Calculations on a H<sub>N</sub> center (next to 1 Hf and 5 Zr) in HfZr<sub>2</sub>N<sub>3</sub> (No. 139) (1 in 15) with DFT-PBE yield a N(E) within ~0.4 eV of E<sub>F</sub> of 0.332 states/eV per atom.

Calculations on the (010) surface of lautite (CuAsS) (Pnma) (7.5 Å film) with rSCAN yield a N(E) within ~0.2 eV of E<sub>F</sub> of 0.283 states/eV per atom.

With DFT-PBE, we obtain for LiC (No. 71) (under -1.5% of biaxial strain in the (100) plane) a cell length a of 3.644 Å, a unit-cell parameter b of 4.757 Å and a length of lattice vector c of 5.286 Å. Measurements on LiC (Immm) find a = 3.656, b = 4.834, c = 5.442 Å (single crystal, powder X-ray diffraction, on the paper's own axes).

With DFT (LDA), we obtain for the (100) surface plane of trisodium vanadate (Na<sub>3</sub>VO<sub>4</sub>) (No. 121) (5.0 Å film) (remark: doubtful: it includes the strain energy of another functional's geometry) a surface energy γ of 0.81 J m⁻².

With HSE03, we obtain for a neutral S-on-W antisite in WMoSSe3 (P3m1) (24-atom cell) (remark: doubtful: the step to a band edge, which was taken from another method's bands, may not hold here) a calculated gap between the highest occupied and lowest unoccupied levels of 0.000 eV.

With DFT-PBE, we obtain for Br substituting for S in Cd4Se3S (P-43m) (1 in 4) a cell length a of 6.193 Å, a ⟨d<sub>NN</sub>⟩ (dopant site, 4-fold coordination) of 2.961 Å and a per-atom volume change ΔV/V<sub>0</sub> of 2.814 %.

Calculations on Rb2AgInCl6 double perovskite (Fm-3m) with revPBE yield an atomic volume of 31.5 Å^3/atom.

With vdW-DF-cx, we obtain for a Cd<sub>Au</sub> center (site 3 of 3) in AgCuAu<sub>3</sub>Sn<sub>3</sub> (No. 6) (8.33% Cd) a N(E) within ~0.4 eV of E<sub>F</sub> of 0.403 states/eV per atom.

With HSE06@PBE, we obtain for a V<sub>Pb</sub><sup>0</sup> center in lead(II) molybdate (PbMoO<sub>4</sub>) (No. 15) (24-atom cell) a calculated largest eigenvalue gap in the neighborhood of the Fermi level of 2.237 eV and a calculated gap between the highest occupied and lowest unoccupied levels of 1.292 eV.

Calculations on molybdenum phosphide (MoP) (No. 187) with DFT-PBEsol yield a N(E) within ~0.2 eV of E<sub>F</sub> of 0.392 states/eV per atom and an avg. Fermi velocity v<sub>F</sub> of 6.202 10⁵ m/s.

Calculations on the (10-10) surface of wurtzite InN (P63mc) (9.2 Å film) with DFT (r2SCAN) yield a CBM depth below vacuum of 4.74 eV. When InN (P63mc) is measured, the electron affinity is 5.8 eV (approximate value).

With DFT (r2SCAN), we obtain for the (101) surface plane of rutile magnesium fluoride (7.7 Å film) a surface energy γ of 0.92 J m⁻².

Calculations on Th2AsPTe2 (P-4m2) with DFT-PBEsol yield a N(E) within ~0.4 eV of E<sub>F</sub> of 0.283 states/eV per atom, a polycrystalline shear modulus in the Voigt-Reuss-Hill approximation of 40.12 GPa, an E<sub>VRH</sub> of 104.1 GPa, an alloy formation enthalpy from the P4/nmm parent compounds ThAsTe and ThPTe of 5.798 meV/atom, a ν (Hill average) of 0.298 and an isotropic aggregate V<sub>P</sub> of 3.974 km/s.

Calculations on monoclinic aluminium niobate with DFT-PBE yield a calculated largest eigenvalue gap in the neighborhood of the Fermi level of 3.584 eV and a calculated gap between the highest occupied and lowest unoccupied levels of 3.584 eV.

With DFT (LDA), we obtain for the (001) surface of Pd4Se (P-421c) (8.5 Å film) (remark: doubtful: it includes the strain energy of another functional's geometry) a surface energy γ of 1.60 J m⁻².

Calculations on w-boron nitride with HSE06@PBE yield a calculated minimum direct band gap of 10.07 eV. In the lab, BN (hexagonal (layered), P63/mmc) shows a smallest direct gap of 6.42 eV (film, 300 K, photocurrent excitation spectroscopy).

With DFT-PBEsol, we obtain for Si2Ge5C (P-42m) a formation energy from the elements of 0.30 eV atom⁻¹.

With PET-OMAD-S (machine-learned potential), we obtain for Ga2Al5 (R-3m) a bulk modulus K of 74 GPa.

Calculations on In<sub>2</sub>Ga<sub>3</sub>P<sub>2</sub>Sb<sub>3</sub> (No. 44) with PET-MAD-S 1.6 (machine-learned potential) yield an alloy formation enthalpy from the Imm2 parent compounds In<sub>5</sub>P<sub>2</sub>Sb<sub>3</sub> and Ga<sub>5</sub>P<sub>2</sub>Sb<sub>3</sub> of -3.103 meV/atom.

With SevenNet-0+D3(BJ) (machine-learned potential), we obtain for TiSn2S3Se3 (R3) a frequency of the lowest Γ-point optical mode (negative values denote imaginary frequencies) of 43.28 cm-1.

Calculations on a 2D slab of beryllium chloride (BeCl<sub>2</sub>) (No. 164) (3 layers) with HSE06@PBE yield an IP of 8.48 eV.

Calculations on CsRbNa<sub>2</sub>H<sub>4</sub>O<sub>4</sub> (No. 8) with DFT-PBE yield a polycrystalline shear modulus in the Voigt-Reuss-Hill approximation of 4.53 GPa, an E<sub>VRH</sub> of 11.79 GPa, a highest phonon frequency at q = 0 for the cell used in the calculation of 3729 cm-1, a ν (Hill average) of 0.302, an isotropic aggregate V<sub>P</sub> of 2.541 km/s and a transverse wave speed c<sub>T</sub> in a polycrystalline solid of 1.352 km/s.

Calculations on a 2D slab of Ti<sub>2</sub>PbBiO<sub>6</sub> (No. 146) (1 layer) with DFT (LDA) yield a calculated band-gap energy of 0.00 eV.

Calculations on a 2D slab of Ga<sub>2</sub>TeSe with DFT-PBEsol (remark: doubtful: the cell and its end members may not have kept one structure) yield an enthalpy of mixing from the two-dimensional end members GaSe and GaTe of the same structure type of 8.514 meV/atom.

Calculations on the (001) surface plane of HfSnO<sub>4</sub> (No. 14) (8.0 Å film) with DFT-PBEsol yield a surface energy γ of 1.52 J m⁻².

Calculations on a Mo<sub>Cr</sub> center (next to 4 Cr and 4 Si) in trichromium silicide (Cr<sub>3</sub>Si) (No. 225) (1 in 24) with DFT-PBEsol yield a cell length a of 5.666 Å, a ⟨d<sub>NN</sub>⟩ (dopant site, 8-fold coordination) of 2.520 Å and a per-atom volume change ΔV/V<sub>0</sub> of 1.440 %.

With PET-OMAD-S (machine-learned potential), we obtain for the (110) surface plane of Ba<sub>2</sub>Te<sub>3</sub> (No. 109) (4.7 Å film) a surface energy γ of 0.33 J m⁻².

Calculations on the (0001) surface of alpha-quartz GeO2 (P3121) (7.7 Å film) with DFT-PBE yield a surface energy γ of 0.78 J m⁻².

With EAM (force field), we obtain for Co<sub>2</sub>NiFe (No. 123) a transverse wave speed c<sub>T</sub> in a polycrystalline solid of 2.571 km/s and a Debye temperature from elastic wave velocities of 384.1 K.

Calculations on a sheet of 1T-SnSe2 (P-3m1) (2 layers) with PBE+D3(BJ) yield an electron effective mass of 0.31 m0.

With HSE06@PBE, we obtain for a 2D slab of 3R-MoSSe (No. 160) (3 layers) a calculated minimum direct band gap of 0.837 eV.

Calculations on the (110) surface plane of CsCl-type MgAu (6.9 Å film) with DFT-PBEsol yield an E<sub>vac</sub> − E<sub>F</sub> of 4.13 eV.